Calculated properties

MnPd$_{5}$Sc$_{2}$ [Pbam, No. 55]
functional: DFT (r2SCAN)
volume: 15.9 Å³/atom

Ca$_{2}$O$_{6}$PuRh [P2$_{1}$/c, No. 14]
functional: r²SCAN+U
volume: 12.7 Å³/atom

Y6SbP4 [Cmcm]
functional: DFT (r2SCAN)
volume: 24.9 Å³/atom

CoIn$_{5}$Nd [P4/mmm, No. 123]
functional: DFT (r2SCAN)
volume: 22.7 Å³/atom

C$_{5}$H$_{9}$N$_{2}$O$_{8}$Sm [C222$_{1}$, No. 20]
functional: r²SCAN+rVV10
volume: 10.6 Å³/atom
experimental value: volume = 10.86 Å³/atom (293 K, diffraction)

Hf2Nb2In [I4/mmm]
functional: DFT (r2SCAN)
volume: 20.3 Å³/atom

Ca$_{2}$CoSn$_{8}$ [P4/mmm, No. 123]
functional: DFT (r2SCAN)
volume: 24.5 Å³/atom

Ni4Zn3Si [P4/mmm]
functional: DFT (r2SCAN)
volume: 11.4 Å³/atom

EuEr2S4 [Pnma]
functional: DFT (r2SCAN)
volume: 23.5 Å³/atom

Fe$_{3}$Ta [R3m, No. 160]
functional: DFT (r2SCAN)
volume: 13.1 Å³/atom

As$_{3}$PSe$_{4}$Y$_{8}$ [R$\bar{3}$m, No. 166]
functional: DFT (r2SCAN)
volume: 24.2 Å³/atom

Li$_{6}$O$_{6}$Tc [P$\bar{1}$, No. 2]
functional: DFT (r2SCAN)
volume: 9.6 Å³/atom